At the PBEsol level, CaH₂GeO₄ (space group I4̄2d, no. 122) shows an enthalpy of formation of -1.95 eV per atom.
At the PBE level, NbTa₃Al₄ (space group Pmmm, no. 47) shows an enthalpy of formation of -0.25 eV per atom.
At the PBE level, RuIrSi₄ (space group R3̄m, no. 166) (remark: doubtful: it includes the strain energy of another functional's geometry) shows an enthalpy of formation of -0.37 eV per atom.
At the MACE-MPA-0 (machine-learned potential) level, TiP-type hafnium phosphide shows an enthalpy of formation of -1.27 eV per atom.
At the r2SCAN+rVV10 level, FeCuO₄ (space group Amm2, no. 38) (remark: doubtful: it includes the strain energy of another functional's geometry) shows an enthalpy of formation of -0.66 eV per atom.
According to PBEsol, Rb2Ca2Cl5Br (space group Cmmm) has an enthalpy of formation of -2.25 eV per atom.
At the vdW-DF-cx level, Pb₂TiTaO₆ (space group P4/mmm, no. 123) shows an enthalpy of formation of -2.47 eV per atom.
According to PBEsol, WReO6 (space group P4/mmm) has an enthalpy of formation of -1.92 eV per atom.
According to LAK, PtFeNi₂ (space group Pmmm, no. 47) (remark: not the ground state; doubtful: it includes the strain energy of another functional's geometry) has an enthalpy of formation of 0.04 eV per atom.
At the r2SCAN level, NiIn₃ (space group Pm3̄m, no. 221) (remark: doubtful: it includes the strain energy of another functional's geometry) shows an enthalpy of formation of 0.22 eV per atom.
According to r2SCAN, NbNF (space group Cmmm, no. 65) (remark: doubtful: it includes the strain energy of another functional's geometry) has an enthalpy of formation of -1.69 eV per atom.
At the MACE-MPA-0 (machine-learned potential) level, GaIn₂Sb₂As (space group P3m1, no. 156) shows an enthalpy of formation of -0.12 eV per atom.
At the LAK level, Cu₃Ni₃In₂Sb₂ (space group Pmm2, no. 25) (remark: doubtful: it includes the strain energy of another functional's geometry) shows an enthalpy of formation of 0.06 eV per atom.
According to PBE+D3(BJ), MoReS₄ (space group P3̄m1, no. 164) has an enthalpy of formation of -0.71 eV per atom.
According to PBE, rocksalt mercury telluride has an enthalpy of formation of -0.22 eV per atom. When HgTe (F-43m) is measured, the formation enthalpy is -7.6 kcal/mol (298 K).
According to PBEsol, YScAlN₃ (space group I4mm, no. 107) has an enthalpy of formation of -1.55 eV per atom.
According to PBE, Bi₂SbTe₂S (space group P3̄m1, no. 164) has an enthalpy of formation of -0.05 eV per atom.
According to PBEsol, GaAlPSb (space group I2₁2₁2₁, no. 24) (remark: doubtful: it includes the strain energy of another functional's geometry) has an enthalpy of formation of -0.23 eV per atom.
According to PBE, SiGeO4 (space group Cmmm) has an enthalpy of formation of -2.07 eV per atom.
At the PET-OMat-S (machine-learned potential) level, CsCl-type IrGa shows an enthalpy of formation of -0.38 eV per atom. As measured, it has a formation enthalpy of -86.6 kJ/mol (298 K, direct synthesis calorimetry).
According to PET-MAD-S 1.6 (machine-learned potential), BiSbSe₃ (space group C2/m, no. 12) (remark: doubtful: it includes the strain energy of another functional's geometry) has an enthalpy of formation of -0.29 eV per atom.
According to AM05, Mg₄Zn₃O₇ (space group Imm2, no. 44) (remark: doubtful: it includes the strain energy of another functional's geometry) has an enthalpy of formation of -2.28 eV per atom.
According to PBE, GaSc₂N₃ (space group P3m1, no. 156) (remark: doubtful: it includes the strain energy of another functional's geometry) has an enthalpy of formation of -1.21 eV per atom.
According to PBEsol, In₄B₄As₃P₅ (space group Pmm2, no. 25) has an enthalpy of formation of 0.12 eV per atom.
At the PW91 level, Hf₂SSeTe₂ (space group P3m1, no. 156) (ordered P3m1 structure with 30% unlike-atom pairs) (remark: doubtful: it includes the strain energy of another functional's geometry) shows an enthalpy of formation of -1.13 eV per atom.
According to SCAN, hafnium oxide (space group C2/m, no. 12) (remark: doubtful: it includes the strain energy of another functional's geometry) has an enthalpy of formation of -3.85 eV per atom. In experiments on HfO2 (monoclinic, P21/c), the formation enthalpy is -1144.7 kJ/mol, or -3.9547 eV/atom (298 K).
According to PBE, La₃Mn₂Co₇Ga₆ (space group Cmmm, no. 65) has an enthalpy of formation of -0.28 eV per atom.
At the PET-MAD-S 1.6+D3(BJ) (machine-learned potential) level, Bi2Sb2Se3Te3 (space group Cm) shows an enthalpy of formation of -0.28 eV per atom.
At the BLYP level, TiMoS₄ (space group P6̄m2, no. 187) (remark: doubtful: it includes the strain energy of another functional's geometry) shows an enthalpy of formation of -0.90 eV per atom.
According to LDA, Cd₂Zn₂S₃Te (space group Pmmm, no. 47) has an enthalpy of formation of -0.43 eV per atom.
According to optB88-vdW, Ba3SnTi2O9 (space group P4/mmm) (remark: doubtful: it includes the strain energy of another functional's geometry) has an enthalpy of formation of -3.12 eV per atom.
At the LDA level, Zn₃SeTe₂ (space group Imm2, no. 44) shows an enthalpy of formation of -0.32 eV per atom.